Computed values

revTPSS run on VZrSi2O7 [C2] finished: calculated maximum gap around the Fermi energy = 1.004 eV, calculated highest occupied to lowest unoccupied eigenvalue gap = 1.004 eV
HSE06 run on Rb2CdNiF6 [Fm-3m] (remark: not the ground state) finished: calculated maximum gap around the Fermi energy = 5.394 eV, calculated highest occupied to lowest unoccupied eigenvalue gap = 5.394 eV, largest local magnetic moment (spin contribution) = 1.803 Bohr magnetons
HSE06 run on ordered Sc0.5In0.5N [Pmc21], Ti_Sc, 1 out of 8 finished: calculated maximum gap around the Fermi energy = 2.655 eV, calculated highest occupied to lowest unoccupied eigenvalue gap = 0.000 eV
rev-vdW-DF2 run on Al7GaP7As [Cm], Sn_Al (site 1 of 7), 1 out of 14 (remark: doubtful: the cell isn't fully relaxed) finished: calculated maximum gap around the Fermi energy = 1.347 eV, calculated highest occupied to lowest unoccupied eigenvalue gap = 0.000 eV
HSE06 run on GaIn5As5Sb [Cm], neutral As_i, 36-atom host supercell finished: calculated maximum gap around the Fermi energy = 0.235 eV, calculated highest occupied to lowest unoccupied eigenvalue gap = 0.000 eV
PBEsol run on Ag2MgGeS4 [I-4], Se_S, 1 out of 16 finished: calculated maximum gap around the Fermi energy = 1.074 eV, calculated highest occupied to lowest unoccupied eigenvalue gap = 1.074 eV
GAM run on PbK2SSe [P-1] finished: calculated maximum gap around the Fermi energy = 1.215 eV, calculated highest occupied to lowest unoccupied eigenvalue gap = 1.215 eV
MS1 run on indium gallium sulfide InGaS3 [P61], Se_S (site 2 of 3), 1 out of 18 finished: calculated maximum gap around the Fermi energy = 2.568 eV, calculated highest occupied to lowest unoccupied eigenvalue gap = 2.568 eV [experimental value: undoped InGaS3 (P61): band gap = 2.73 eV (imaging spectroscopic ellipsometry)]
r2SCAN run on manganese zinc chromium sulfide MnZnCr4S8 [I-4m2] finished: calculated maximum gap around the Fermi energy = 0.988 eV, calculated highest occupied to lowest unoccupied eigenvalue gap = 0.988 eV
WC run on silver tetracyanoborate [P-43m], Al_Ag, 1 out of 4 finished: calculated maximum gap around the Fermi energy = 3.135 eV, calculated highest occupied to lowest unoccupied eigenvalue gap = 0.000 eV
B3PW91 run on potassium sodium thallium bromide KNaTl2Br4 [P2/m], Cd_Tl (site 1 of 2), 1 out of 8 (remark: doubtful) finished: calculated maximum gap around the Fermi energy = 1.692 eV
HSE06 run on MgO [Fm-3m], Se substituting for Mg, 1 in 27 (remark: doubtful) finished: calculated maximum gap around the Fermi energy = 2.232 eV [experimental value: undoped MgO (Fm-3m): band gap = 7.8 eV (direct)]